Pt2Ni3 (C2/m) by rSCAN → magnetization M 0.62 μB per atom
orthorhombic BaCl2 (Pnma, No. 62) by DFT (r2SCAN) → lattice parameter a 7.894 Å, b lattice parameter 4.744 Å, c 9.465 Å; vs experiment: a = 7.865, b = 4.731, c = 9.421 Å (quoted from Brackett et al., on the paper's own axes)
Li2PdO2 (Immm, No. 71), (010) slab, thickness t = 5.7 Å by DFT-PBEsol → ionization energy 4.26 eV
In2TeS, sheet by DFT (LDA) → ionization energy 5.25 eV